First-principles data

Formula	Symmetry	System	Theory	Remark	Result	experiment
BaZnIn3	I4mm	-	DFT-PBEsol	without LO-TO splitting	maximum zone-center phonon frequency (no LO-TO splitting) 176 1/cm	-
Sc3Hf	Immm, No. 71	-	MACE-MPA-0 (machine-learned potential)	-	volume 23.5 Å³/atom	-
TaNi4Cu	F-43m	-	optB86b-vdW	-	volume 11.9 Å³/atom	-
AgNi	Pm-3m, No. 221	-	r2SCAN+SOC	-	mean density of states in a window of roughly ±0.2 eV centred on E_F 1.239 states/eV per atom; highest spin moment of any atom 0.378 Bohr magnetons; largest orbital moment magnitude on any atom 0.048 Bohr magnetons	-
Au2AgCuIn2	C2	-	DFT (LDA)	-	mean density of states in a window of roughly ±0.2 eV centred on E_F 0.256 states/eV per atom	-
InGaPSb	Pmm2	-	DFT-PBEsol	-	lowest Γ-point phonon frequency excluding acoustic modes (imaginary reported as negative) 50.86 1/cm; lattice thermal conductivity (κ_xx + κ_yy + κ_zz)/3 at room temperature 15.12 W/(m·K); directionally averaged lattice thermal conductivity at room temperature without isotope scattering 15.33 W/(m·K)	-
antiperovskite Ca3SnO	Pm-3m	+0.75% biaxial strain in the (110) plane	r2SCAN+D3(BJ)	-	volume 22.2 Å³/atom	unstrained Ca3SnO (Pm-3m): volume 22.59 Å³/atom (diffraction)
ScGa2Cu3O6	C2/m, No. 12	-	DFT-PBEsol	doubtful: it relaxed to a cell whose proportions differ from the given one's by over 8%	low-frequency dielectric constant 12.4	-
TiNb4	Fmmm	-	DFT-r2SCAN	-	mean density of states in a window of roughly ±0.4 eV centred on E_F 1.414 states/eV per atom	-
KBeP	P-6m2, No. 187	-	PET-MAD-S 1.6+D3(BJ) (machine-learned potential)	-	G_H 37.01 GPa; Young's modulus (Voigt–Reuss–Hill average) 88.90 GPa; elastic constant C11 143.1 GPa; elastic constant C12 28.93 GPa; elastic constant C13 8.83 GPa; elastic constant C33 85.97 GPa	-
Zn5HgS2Te4	P3m1	-	Stillinger-Weber (force field)	-	bulk modulus 76 GPa	-
LuBiO4	C2/c	-	SevenNet-l3i5 (machine-learned potential)	-	bulk modulus 114 GPa	-